DFT results

[DFT (r2SCAN)] (511) Pr4MgNi surface (F-43m, cubic), nonmagnetic calculation: surface energy = 0.95 J/m²
[r2SCAN+rVV10] In2SCl4 (P-1, triclinic): bulk modulus = 21 GPa
[DFT (PBEsol)] Sr2PbO4 (Pbam, orthorhombic): formation energy = -2.14 eV per atom; vs observed: formation enthalpy -1565 kJ/mol (powder, 298.15 K, isoperibol solution calorimetry in 6M HCl)
[r2SCAN+rVV10] Li2Mg22N7F25 (Amm2, orthorhombic): density = 3.17 g/cm³, energy above competing phases = 35 meV/atom, cohesive energy = 4.67 eV/atom
[DFT (r2SCAN)] Sc4TaC4 (C2/m, monoclinic) (remark: the magnetic order is undecided): largest atomic moment = 0.06 μB, magnetisation = 0.09 T, size of the spin polarisation at Fermi level = 35 %
[hybrid DFT (HSE06)] VF5 (R3c, rhombohedral): calculated band gap = 4.85 eV
[RPA, on RPBE's structures] (0001) Ag7Au11In2 surface (P-3m1, trigonal), sites: 1: adsorption energy of OH in the RPA = 0.96 eV
[DFT (r2SCAN)] (010) Cu2HgGeSe3S surface (Cm, monoclinic) (remark: on (010), next to Cu, Hg and Se): energy of H2's fragments side by side in r2SCAN = 0.17 eV